DFT results

Crystal	Space group	Case	Theory	Theoretical energy gap [eV]	experiment
PCoO3	P4mm	5 GPa	PBEsol	0.00	-
Tl3Br2I	P-6m2	-	MS2	1.84	-
In2GaAl5N8	P3m1	+1.6% biaxial strain in the (0001) plane, other dimensions held	HSE06@PBE	2.02	-
Mg3ZnO4	P4/mmm	-	revPBE	2.78	-
InGa3N4	Pm	+1% uniaxial strain along [010]	SCAN	1.29	InGa3N4 (alloy, P63mc): band gap = 2.55 eV (film, 105 nm, 295 K, optical transmission)
AgLuS2	R-3m	lattice fixed to that of KLuS2	PBE0@PBE	3.01	-
Ga2Al2NSb3	Pm	-	HSEsol	0.00	-
wurtzite AlP	P63mc	-	GW (G₀W₀@PBEsol)	2.72	AlP (F-43m): band gap = 2.45 eV (300 K)
GeCSn6	Cm	-	LAK	0.00	-
GeCN2O	P2_1	+2.25% shear deformation between [100] and [010]	HSE06@PBE	5.39	-
Cs3Rb3O2Br2	Fmmm	-	PBE0@PBE	2.40	-
SnSi2	I-4m2	-0.8% biaxial strain in the (110) plane	HSE06	0.81	-
6H-silicon carbide	-	-	RPBE	2.08	band gap = 2.86 eV (6H, 300 K)
GaBNSb	R3m	12 GPa	LAK	0.00	-
barium titanate (BaTiO3)	Pm-3m	lattice fixed to that of PbTiO3	PBE	1.84	unstrained BaTiO3 (Pm-3m): band gap = 3.41 eV (thermal gap from high-temperature equilibrium conductivity (above 600 C), conductivity minimum vs PO2)
Sr2HfSnO6	P4/m	at 4 GPa	HSE06@PBE	5.60	-
ScTaInC	P-6m2	P-6m2 atomic arrangement with 0% mixed pairs	PBE	0.00	-
K2O6BrCl	R3m	+2.4% strain applied along the [1-100] axis	r2SCAN	4.80	-
AuCuO4Cl2	-	2D slab	r2SCAN	1.01	-
Li2FeNiO4	I-4m2	biaxially strained by +1.6% in the (110) plane, cell otherwise fixed	vdW-DF-cx	0.00	-
Sc2GaN3	P-3m1	-1% (0001) biaxial strain	PBEsol	0.72	-
Sb4SeTe5	R-3m	-2.25% (001) biaxial strain	HSE06	0.00	-
GeSi4	C2/m	-	PBE	0.60	Si0.8Ge0.2 (alloy, amorphous): optical gap = 1.62 eV (film, hydrogenated (a-Si1-xGex:H), glow discharge)
Mg2ZnO3	P-6m2	-	HSE06@PBE	3.54	-
Hf3Zr2C2N3	R3m	+1.6% (0001) biaxial strain	LDA	0.00	-
WTaO4	Pmn2_1	12 GPa	PBEsol	0.00	-
ZrTi2VO8	Cmm2	-	revPBE	0.00	-
Pb2SnTiO6	R3m	-	HSE06	3.84	-
Sn2PbSi	P-4m2	on the lattice of Sn2GeSi	PW91	0.00	-
Al2TaNbO8	Pnc2	+1.5% (100) biaxial strain	mBJ	3.75	-
InAlO3	R3c	+4.5% (11-20) biaxial strain	GW (G₀W₀@PBE)	3.72	-
hexagonal Ge2Sb2Te5	P-3m1	-2% uniaxial strain along [11-20]	HSE06@PBE	0.34	unstrained Ge2Sb2Te5 (hexagonal, P-3m1): optical gap = 0.5 eV